First-principles data

With HSE06@PBE, we obtain for beta-Ge3N4 (space group P63/m) a calculated direct gap Eg,dir of 3.599 eV.

Calculations on a nanosheet of InTe with PBEsol yield a calculated direct gap Eg,dir of 1.731 eV.

Calculations on ordered Cd₀.₅Zn₀.₅GeO₃ (space group R3) with r2SCAN yield a calculated direct gap Eg,dir of 2.762 eV.

With PBEsol, we obtain for In2GaP3 (space group P3m1) a calculated direct gap Eg,dir of 0.375 eV.

Calculations on ordered Sn₀.₅Ge₀.₅SSe (space group P3m1) with rVV10 (remark: doubtful: the gap is so narrow that the bands may be crossed or inverted) yield a calculated direct gap Eg,dir of 0.429 eV.

With r2SCAN, we obtain for Ba2ZrTiO6 (space group Fm-3m) (at 10 GPa) a calculated direct gap Eg,dir of 3.020 eV.

With PBEsol, we obtain for O₄SeSr (space group F4̄3m) (using the BaSeO₄ cell parameters) a calculated direct gap Eg,dir of 2.975 eV.

Measurements on BiTaO4 (P-1) at ambient pressure find a band gap of 2.77 eV (powder, UV-visible diffuse reflectance). With PBE, we obtain for BiTaO4 (space group P-1) (at 5 GPa) a calculated direct gap Eg,dir of 2.826 eV.